OFR2 predicts that AgNi2In (P63/mmc) has a calculated band gap of 0.0 eV.
TM predicts that Ba2SrNa (Pmmm) has a calculated band gap of 0.0 eV.
HSE06 hybrid DFT gives MgSc2Zn (P4mm) a calculated band gap of 0.0 eV.
HSE12 predicts that CdAl4P4Te (R3m) has a calculated band gap of 1.1 eV.
GW (G₀W₀@HSE06) gives aluminum trifluoride (Pm-3m) a calculated band gap of 13.1 eV. As measured, AlF3 (R-3c) has a band gap of 11.0 eV (approximate value).
HSE06 hybrid DFT predicts that KFeO3 (R3) has a calculated band gap of 2.5 eV.
HISS+SOC predicts that AlZr3 (P-6m2) has a calculated band gap of 0.0 eV. Experiment gives AlZr3 (Pm-3m) a band gap of 0 eV (a metal, no gap).
MS-B86bl predicts that YFI2 (P63/mmc) (biaxially strained by +3% in the (11-20) plane, cell otherwise fixed) has a calculated band gap of 3.1 eV.
PBE0 gives CuSi2P3 (Imm2) a calculated band gap of 1.0 eV.
M08-HX gives BeCd3S4 (P-43m) (biaxially strained by +1% in the (001) plane, cell otherwise fixed) a calculated band gap of 4.8 eV.
DD-RSH-CAM+SOC predicts that AgAuSrSnCl6 (R3) has a calculated band gap of 4.9 eV.
HSE06 hybrid DFT gives Mo3Sn (P4/mmm) a calculated band gap of 0.0 eV.
HSE06 hybrid DFT gives MgZn2In2O6 (R3m) (+2% isotropic strain within the (11-20) plane) a calculated band gap of 2.6 eV.
HSE06 hybrid DFT predicts that tantalum(V) oxide (Pmmn) (under uniaxial strain of +3% in the [010] direction) has a calculated band gap of 3.7 eV. Experiment gives unstrained Ta2O5 (phase not stated) a band gap of 4.2 eV (300 K).
HSE06 hybrid DFT gives YRhC2 (Amm2) (under uniaxial strain of +1% in the [010] direction) a calculated band gap of 0.0 eV.
HSE06 hybrid DFT gives Pb3SnSTe3 (R3m) a calculated band gap of 0.7 eV.
DFT-LDA gives Cu2Ga2STe3 (C2) (+2% biaxial strain in the (001) plane, other dimensions held) (remark: doubtful: the gap is so narrow that the bands may be crossed or inverted) a calculated band gap of 0.1 eV.
HSE06 hybrid DFT gives C40 chromium disilicide (P6222) a calculated band gap of 1.4 eV. In the lab, CrSi2 (P6222) shows a band gap of 0.34 eV (300 K, bulk sample).
PBE0 gives GeSi2 (I-4m2) (under uniaxial strain of +1.2% in the [001] direction) a calculated band gap of 1.7 eV.
DFT (PBEsol) gives beta-tellurium trioxide a calculated band gap of 1.4 eV. Measurements on TeO3 (R-3c) find a band gap of 3.25 eV (VF3-type rhombohedral (phase I, beta-TeO3), powder).
MN12-SX gives vanadyl arsenate (P4/nmm) (with the lattice vectors of VPO5) a calculated band gap of 3.9 eV.
HSE12s predicts that AlSiCN (P3m1) (biaxially strained by +3% in the (11-20) plane, cell otherwise fixed) has a calculated band gap of 4.1 eV.
DFT (PBEsol) gives Sr2Ag (I4/mmm) (with the lattice vectors of Ba2Ag) a calculated band gap of 0.0 eV.
PBEsol+U gives Cu2InGaSe4 (I-4) a calculated band gap of 0.5 eV.